Calculated properties

Sr4Bi2O (I4mm, tetragonal), N interstitial defect by r²SCAN+rVV10, against HSE06's band edges → energy of the defect's acceptor level (E_VBM = 0) 0.36 eV, deepest defect energy level (above the VBM or below the CBM, whichever is closer) 0.36 eV
Ta27S50 (P1, triclinic) by r2SCAN meta-GGA → crystallographic density Dx 7.28 g cm⁻³, energy relative to competing phases -11 meV per atom, cohesive energy (E_coh) 5.94 eV/atom, Fermi-level density of states 0.31 per eV per atom
In36IrTe18Se17 (P3m1, trigonal) by r²SCAN+rVV10 → elastic shear modulus 16 GPa, Young modulus 41 GPa
PtAl5 (I4/mcm, tetragonal) by r2SCAN meta-GGA → cell volume per atom 17 Å³ per atom
NaYSe2 (Pmmn, orthorhombic) by PBEsol ΔSCF, scaled to measurement → estimated energy of the first Ce³⁺ 4f–5d absorption band 2.72 eV
A15 Nb3Al (Pm-3n) by r²SCAN+rVV10 → E_f -0.2 eV/atom [experimental value: formation enthalpy -77 kJ/mol (powder, 298 K, Knudsen effusion vapour pressure)]
inverse trirutile Cr2WO6 (P42/mnm), (110) surface, atoms: relaxed in HSE06, against: GaAs by band alignment (HSE06, as a correction to r²SCAN) → barrier height for electron injection from GaAs (HSE06) -1.19 eV, valence-band discontinuity ΔEv seen by holes from GaAs (HSE06 hybrid functional) 2.67 eV, HSE06 limiting barrier height for carriers from GaAs -1.19 eV
scheelite-type thorium orthogermanate by DD-RSH-CAM with spin-orbit coupling → offset of the lowest direct gap above the band gap calculated with DD-RSH-CAM 0.00 eV
Bi14Te13S8 (R3) by r²SCAN+rVV10 → total magnetic moment per atom 0.0 μB/atom
Ba2CdAs2 (Cmc21) by HSE06 hybrid DFT → theoretical lowest direct bandgap 1.07 eV
HfZrZnN (Cmcm, orthorhombic), neutral vacant Zn site by r2SCAN meta-GGA → vacancy-induced change in total magnetic moment 0.00 μB
SrNiGe2 (Cmcm) by r2SCAN meta-GGA → crystallographic density Dx 6.14 g cm⁻³, energy relative to competing phases -9 meV per atom, cohesive energy (E_coh) 4.09 eV/atom, Fermi-level density of states 0.51 per eV per atom
Ag2GeTeS2 (Cc, monoclinic) by HSE06 hybrid DFT → theoretical lowest direct bandgap 1.43 eV
ScCd8Ga7P8S8 (P1, triclinic) by r²SCANh → theoretical band gap in the presence of spin-orbit coupling 2.45 eV, crystallographic density Dx 4.41 g cm⁻³, energy relative to competing phases 74 meV per atom
dizirconium carbide (Zr2C) (P-3m1, trigonal) by GGA-PBEsol → elastic shear modulus 55 GPa, Young modulus 143 GPa
SrCdGa3 (I-4m2, tetragonal) by r2SCAN meta-GGA → bulk modulus B 55 GPa